* PbSnO3 (space group R-3c): DD-RSH-CAM calculated width of the largest electronic gap close to E_F 3.632 eV, calculated gap between the highest occupied and lowest unoccupied levels 3.632 eV [observed: PbSnO3 (Fd-3m): band gap = 2.8 eV (powder, UV-vis diffuse reflectance)]
* Rb2TeO2F4 (space group I4/m), neutral fluorine vacancy defect, supercell size: 36 atoms: optB88-vdW (remark: doubtful) calculated width of the largest electronic gap close to E_F 1.182 eV
* K3HWOS4 (space group Pmn21), tungsten-site niobium, 1 of 4 replaced: DFT-HSE06 calculated width of the largest electronic gap close to E_F 2.706 eV, calculated gap between the highest occupied and lowest unoccupied levels 0.694 eV, total magnetic moment per cell 1 μB, largest on-site spin moment 0.236 μB
* Ag4CdGe2S7 (space group Cc): GW (G0W0@r2SCAN) calculated width of the largest electronic gap close to E_F 1.823 eV, calculated gap between the highest occupied and lowest unoccupied levels 1.823 eV